Calculated properties

With PBEsol with Hubbard-I f levels, we obtain for La₂Sm₃CuBi₃ in P6₃/mcm, no. 193 a theoretical gap in the Hubbard-I limit, where it is zero or a 4f level sets it of 0.0 eV.
With r2SCAN, we obtain for Ca₂Fe₂RuO₈ in C2, no. 5 (remark: the magnetic order is undecided) a largest atomic moment of 3.73 μB and a magnetisation of 0.15 T.
Calculations on TlInTeSe in Cm, no. 8 with rev-vdW-DF2 yield a net magnetic moment of 0.00 μB/atom.
Calculations on Ni₃Ge(BO₃)₂(CO₃)₂ in R-3, no. 148 with r2SCAN (remark: the magnetic order is undecided) yield a largest atomic moment of 1.68 μB, a magnetisation of 0.13 T and a lead of parallel spins over the best other order of -4 meV per magnetic atom.
Calculations on KCu₂Se₂ in I4/mmm, no. 139 with rev-vdW-DF2 yield a formation energy of -0.54 eV/atom.
Calculations on SrNi₂P₂ in I4/mmm, no. 139 with r2SCAN yield a density of 5.28 g/cm³, an energy above competing phases of -1 meV/atom, a cohesive energy of 4.45 eV/atom and a states at Fermi level of 0.59 per eV per atom.
Calculations on NaBe₂CrO₄ in R-3m, no. 166 with r²SCAN+U yield a density of 3.80 g/cm³.
Calculations on SrScCl₅ in P2₁2₁2₁, no. 19 with r2SCAN yield a theoretical band gap of 4.03 eV.
Calculations on LuMgV2O6 in P1 with HSE06 yield a net magnetic moment of 0.30 μB/atom.
Calculations on K₂AgP in Cmcm, no. 63 with r²SCAN+rVV10 yield a shear modulus of 14 GPa and a Young's modulus of 36 GPa.
With r2SCAN, we obtain for KEu₂BiO in P4/mmm, no. 123 a volume of 26.5 Å³/atom.
Measurements on LiMnCrF6 (trigonal, P321) find a density of 3.698 g/cm³ (X-ray density). Calculations on LiMnCrF₆ in P4₂nm, no. 102 with r²SCAN+U yield a density of 3.67 g/cm³.
Calculations on BaZnS₂ in Pnma, no. 62 with r2SCAN yield a net magnetic moment of 0.00 μB/atom.
With HSE06, we obtain for KCaBO₃ in C2/c, no. 15 a theoretical band gap of 5.24 eV.
Calculations on LiV₂S₄ in Pnnm, no. 58 with r2SCAN yield a largest atomic moment of 0.78 μB, a magnetisation of 0.00 T, a size of the spin polarisation at Fermi level of 0.0 % and a lead of parallel spins over the best other order of -25 meV per magnetic atom.
Calculations on AlTiTaO6 in Cm with r2SCAN yield a net magnetic moment of 0.00 μB/atom.
In experiments on Mg3SbN (Pm-3m), the smallest direct gap is 1.3 eV (film, 295 K, optical absorption onset). With HSE06, we obtain for Mg3SbN in P63/mmc a theoretical band gap of 0.00 eV.
With r2SCAN, we obtain for MgZrRu₂ in Fm-3m, no. 225 a net magnetic moment of 0.00 μB/atom.
With HSE06, we obtain for LaRhS₃ in Pnma, no. 62 a theoretical least direct gap of 1.24 eV and a density of 5.81 g/cm³.
Experimentally, LiInS2 (Pna21) has a density of 3.54 g/cm³ (orthorhombic). With r2SCAN, we obtain for orthorhombic lithium indium sulfide a density of 3.37 g/cm³, an energy above competing phases of -63 meV/atom and a cohesive energy of 3.61 eV/atom.
Calculations on U₅Si₂PO in Cmcm, no. 63 with r2SCAN yield a volume of 19.8 Å³/atom.
With PBE, we obtain for Gd₃Pd₂N₃ in I4/mmm, no. 139 a largest atomic moment of 6.84 μB, a magnetisation of 1.91 T, a size of the spin polarisation at Fermi level of 85 % and a lead of parallel spins over the best other order of 0.0 meV per magnetic atom.
With r2SCAN, we obtain for MgNb₃O₆ in C2/m, no. 12 a volume of 11.7 Å³/atom.
With r²SCAN+U, we obtain for Sr₂FeNbO₆ (strontium iron niobate) in P4/mbm, no. 127 a theoretical least direct gap of 1.51 eV.